Computed values

In the lab, BaZr0.5Sn0.5O3 (alloy, Pm-3m) shows a band gap of 4.2 eV (UV-vis diffuse reflectance at room temperature).
Task: estimate the DFT (PBEsol) result for Ba<sub>2</sub>ZrSnO<sub>6</sub> (Fm-3m, No. 225).
Answer: calculated smallest direct gap 3.781 eV

Task: estimate the DFT (PBEsol) result for FeZn13 (C2/m) (+1.6% biaxial strain in the (001) plane).
Answer: distance from Zn to its farthest first-shell neighbor 3.073 Å and out-of-plane strain ε<sub>⊥</sub> for the (001) orientation -1.237 %

Task: estimate the DFT (PBE) result for LaY<sub>4</sub>N<sub>5</sub> (R-3m, No. 166).
Answer: calculated energy band gap 0.21 eV

Q: What does DFT (PBE) give for PdPtSbBi (P3m1, No. 156)?
A: The bulk modulus K is 104 GPa.

Task: estimate the DFT (PBE) result for Y2TaNbO8 (C222) (+2.4% uniaxial strain along [001]).
Answer: distance from Y to its farthest first-shell neighbor 2.170 Å and average lateral strain -0.996 %

Task: estimate the rVV10 result for Mn<sub>2</sub>CoNi (Pmmm, No. 47) (at 4 GPa).
Answer: calculated energy band gap 0.00 eV

Q: What does HSE06@PBE give for CsRbPdIBr5 (Imm2) (+4.5% shear strain between [010] and [100])?
A: The calculated energy band gap is 0.99 eV.

Q: What does DFT (PBEsol) give for ordered Ge<sub>0.9</sub>Si<sub>0.1</sub> (I-4m2, No. 119) (-1.2% biaxial strain in the (001) plane)?
A: The volume is 22.1 Å3/atom.

Task: estimate the PBEsol+D3(BJ) result for In<sub>2</sub>AlP<sub>2</sub>As (P3m1, No. 156).
Answer: volume 23.8 Å3/atom

Q: What does PBE+U give for Cd<sub>2</sub>MnO<sub>4</sub> (I4<sub>1</sub>/acd, No. 142)?
A: The largest single-site spin moment (m<sub>max</sub>) is 3.140 μ_B.

Task: estimate the PET-MAD-S 1.6 (machine-learned potential) result for ordered Si<sub>0.5</sub>Ge<sub>0.3</sub>Sn<sub>0.2</sub> (R3m, No. 160) (+2.4% uniaxial strain along [0001]).
Answer: volume 24.1 Å3/atom

Task: estimate the DFT (PBEsol) result for HfGe<sub>2</sub>SiO<sub>8</sub> (Cmmm, No. 65) (+3.6% uniaxial strain along [010]).
Answer: lattice constant a 6.247 Å, length of lattice vector b 6.624 Å, unit-cell parameter c 5.830 Å, density 6.606 g/cc, mean distance to the closest neighbouring atom 1.866 Å and shortest bond length from Hf to its first coordination sphere 2.027 Å

Task: estimate the HSE06@PBE result for a sheet of In<sub>2</sub>GaTe<sub>3</sub>.
Answer: calculated smallest direct gap 2.255 eV

Task: estimate the DFT (PBEsol) result for WTi<sub>3</sub>Si<sub>4</sub> (Pmm2, No. 25).
Answer: calculated energy band gap 0.00 eV

Q: What does DFT (PBE) give for KYGa<sub>2</sub>Sb<sub>2</sub> (Pmm2, No. 25) (at 3 GPa)?
A: The DOS within ~0.2 eV of E<sub>F</sub> is 0.341 states/eV per atom.

Q: What does MACE-MPA-0 (machine-learned potential) give for LiBiO<sub>3</sub> (lithium bismuthate) (R-3, No. 148)?
A: The volume is 13.0 Å3/atom.

In the lab, unstrained SnO2 (cassiterite, P42/mnm) shows a density of 6.99 g/cm³ (pure material).
Q: What does DFT (PBE) give for pyrite-type tin dioxide (-2% biaxial strain in the (111) plane)?
A: The lattice constant a is 5.132 Å, the density is 7.410 g/cc, the mean distance to the closest neighbouring atom is 2.082 Å, the shortest bond length from O to its first coordination sphere is 2.072 Å, the distance from O to its farthest first-shell neighbor is 2.127 Å and the out-of-plane strain ε<sub>⊥</sub> for the (111) orientation is 1.496 %.

Q: What does DFT (PBE) give for HfZrTaN3 (P-3m1)?
A: The calculated energy band gap is 0.00 eV.

Task: estimate the LAK result for ordered Sn<sub>0.5</sub>Ge<sub>0.5</sub>S<sub>2</sub> (Cmmm, No. 65).
Answer: calculated energy band gap 0.00 eV

Task: estimate the PBEsol+U result for CrF<sub>3</sub> (chromium(III) fluoride) (R-3c, No. 167) (spins alternating (10-10) planes).
Answer: volume 11.4 Å3/atom

Task: estimate the DFT (PBEsol) result for LuMn<sub>4</sub>Al<sub>8</sub> (I4/mmm, No. 139) (at 8 GPa).
Answer: volume 13.5 Å3/atom

Task: estimate the DFT (PBEsol) result for alpha-beryllium sulfate (-3% uniaxial strain along [110]) (remark: without LO-TO splitting).
Answer: highest Γ-point phonon frequency 1096 cm-1

Q: What does PET-OMAD-S (machine-learned potential) give for ordered Ge<sub>1.5</sub>Si<sub>1.5</sub>N<sub>4</sub> (R3, No. 146)?
A: The bulk modulus K is 223 GPa.

As measured, ZnS (P63mc) has a band gap of 3.85 eV (4H).
Q: What does rSCAN give for 4H-zinc sulfide?
A: The calculated energy band gap is 2.74 eV.